r²SCAN predicts that Fe7NiRh (R3, no. 146) has an E_form of -0.07 eV per atom.
optB86b-vdW predicts that TlAgS (Pnma, no. 62) has an E_form of -0.22 eV per atom. Experiment gives it a formation enthalpy of -72.91 kJ/mol (298 K, EMF).
r²SCAN gives potassium hexafluoroarsenate(V) (KAsF6) (Fm-3m, no. 225) an E_form of -2.62 eV per atom.
r²SCAN+rVV10 predicts that YCCl (C2/m) has an E_form of -1.54 eV per atom.
r²SCAN+rVV10 gives RbFe2Cl2F5 (P21/m) an E_form of -2.32 eV per atom.
r²SCAN+rVV10 predicts that Rb2PdI5 (Cmmm) has an E_form of -0.95 eV per atom.
r²SCAN+rVV10 predicts that Y2OCl4 (P2_1/m, no. 11) has an E_form of -3.00 eV per atom.
r²SCAN gives Na3Zr2Sn2N5 (R3m, no. 160) an E_form of -0.87 eV per atom.
r²SCAN+rVV10 gives ReMn2H6 (Fm-3m, no. 225) an E_form of 0.01 eV per atom.
r²SCAN predicts that TlCrHfSe4 (P2/m, no. 10) has an E_form of -1.09 eV per atom.
GGA-PBE gives Mg3Pd (Pnma, no. 62) an E_form of -0.42 eV per atom.
r²SCAN gives TlBa4Cu3O8 (P4/mnc, no. 128) an E_form of -1.80 eV per atom.
r²SCAN gives RbBe2PS (I4mm, no. 107) an E_form of -0.87 eV per atom.
r²SCAN predicts that Be3BN3 (P6_3/mmc, no. 194) has an E_form of -1.09 eV per atom.
r²SCAN+U predicts that NbVCl6 (R-3, no. 148) has an E_form of -1.49 eV per atom.
r²SCAN+U+rVV10 gives VMoF6 (P4/mmm) an E_form of -2.92 eV per atom.